crystal	symmetry	functional	V/N [A^3/atom]	experiment
lanthanum ditelluride	No. 14	PET-OMat-S (machine-learned potential)	32.5	LaTe2 (P4/nmm): volume = 31.74 Å³/atom (diffraction)